Formula & Symmetry & Functional & Mean atomic volume [Å^3/atom] & measured \\
\hline
Bi₂EuO₄Br & No. 123 & PBE & 18.4 & volume 17.46 Å³/atom (diffraction) \\
NiCo₂PtB₄ & No. 6 & PBEsol & 8.4 & - \\